SCAN gives Pb$_{11}$Bi in Pmm2, No. 25 (remark: doubtful) a DOS within ~0.4 eV of E$_{F}$ of 0.451 states/eV per atom.
SCAN predicts that ZnCdW$_{2}$O$_{6}$ in R3, No. 146 (at 10 GPa) has a DOS within ~0.2 eV of E$_{F}$ of 0.432 states/eV per atom.
PBE0@PBE predicts that LaYO$_{3}$ in P3m1, No. 156 has a calculated band gap of 6.54 eV.
LDA predicts that YTe in P6$_{3}$/mmc, No. 194 has a bulk elastic modulus of 73 GPa. In the lab, YTe (phase not stated) shows a bulk modulus of 67 GPa.
PBE+D3 gives Cs$_{2}$Sn$_{2}$Cl$_{3}$Br$_{3}$ in P$\bar{4}$m2, No. 115 an average volume per atom of 37.1 Å^3/atom.
optB86b-vdW gives rutile (TiO$_{2}$) (+3% (100) biaxial strain) an average volume per atom of 10.7 Å^3/atom. In experiments on unstrained TiO2 (P42/mnm), the volume is 10.40 Å³/atom (diffraction).
r2SCAN gives TaW$_{3}$Ag in Cm, No. 8 (+2% [001] uniaxial strain) (remark: doubtful: the average over energy may be far from the value at the Fermi level itself, and can even change the other way) a DOS within ~0.2 eV of E$_{F}$ of 0.621 states/eV per atom.
HSE06@PBE gives tetragonal BaO$_{2}$ in I4/mmm, No. 139 a calculated band gap of 3.97 eV.
LDA predicts that SnSi3 in Cmcm has a calculated band gap of 0.15 eV.
revPBE+D3(BJ) gives monoclinic Zn4SSeTe2 in Pm a calculated band gap of 0.52 eV.
r2SCAN gives MnP-type PdSn (-2% (100) biaxial strain) an average volume per atom of 19.2 Å^3/atom. Experiment gives unstrained PdSn (Pnma) a volume of 18.74 Å³/atom (diffraction).
PET-OMAD-S (machine-learned potential) predicts that SnCd$_{6}$SeTe$_{6}$ in Cm, No. 8 (remark: doubtful) has an isotropic shear modulus μ (Hill approximation) of 21.93 GPa, a modulus of elasticity (Hill average) of 57.73 GPa, a Poisson's ratio from the Hill-averaged bulk and shear moduli of 0.316, a v$_{L}$ (polycrystal) of 3.353 km s⁻¹, a v$_{t}$ (polycrystal) of 1.738 km s⁻¹ and a Debye characteristic temperature from elastic data of 193.6 K.